DFT results

rhombohedral LAO by r2SCANh => calculated band gap 5.21 eV [measured: band gap = 5.6 eV (perovskite)]
2-manganese tetraphosphide by MS2 => total magnetic moment per atom 0.00 Bohr magnetons per atom
cesium iodate (R3m) by vdW-DF-cx => lattice parameter a 6.525 Å, lattice constant c 8.020 Å [measured: a = 6.605, c = 8.087 Å (296 K, diffraction)]
Na$_3$WO$_4$Cl (P4/nmm) by HSE06 hybrid DFT => volume per atom 16.8 Å^3/atom [measured: volume = 16.83 Å³/atom (293 K, diffraction)]
scheelite calcium tungstate, geometry optimized with r2SCAN by G₀W₀@PBE => calculated min. direct gap 6.33 eV
cubic perovskite potassium manganese fluoride by GGA-PBE => lattice parameter a 4.252 Å [measured: a = 4.182 Å (cubic, single crystal, 192.4 K, X-ray Bond technique)]
rock-salt CaS (Fm-3m) by HSE06+D3 => calculated band gap 3.29 eV [measured: band gap = 4.43 eV (NaCl type, single crystal, 2 K, indirect, X conduction band to Gamma valence band)]
YNiAl (P$\bar{6}$2m) by PBE0 => lattice parameter a 6.979 Å, lattice constant c 3.862 Å [measured: a = 7.039 Å (single crystal, single-crystal X-ray diffraction)]
thio-LISICON Li$_4$GeS$_4$, geometry optimized with r2SCAN by G₀W₀@HSE06 => calculated min. direct gap 4.83 eV [measured: band gap = 4.13 eV (orthorhombic)]
ferberite (iron tungstate) (P2/c), lattice parameters and atomic positions from r2SCAN+U by G₀W₀@r2SCAN+U => calculated min. direct gap 1.69 eV
molybdenum diiodide (Cmce) by r2SCAN meta-GGA => enthalpy of formation -0.47 eV/atom [measured: formation enthalpy = -105 kJ/mol]
cubic perovskite cesium calcium chloride (Pm$\bar{3}$m) by r2SCAN meta-GGA => calculated min. direct gap 6.36 eV
cubic gallium nitride by DFT-LDA => calculated min. direct gap 1.96 eV [measured: band gap = 3.23 eV (zincblende, 298 K)]
C15 ZrZn$_2$ by BLYP => spin moment at the Zr site 0.50 μB
cubic Laves phase ytterbium dialuminide by LAK => volume per atom 20.2 Å^3/atom
rhodium metal (Fm$\bar{3}$m) by vdW-DF-cx => volume per atom 13.6 Å^3/atom [measured: volume = 13.75 Å³/atom (diffraction)]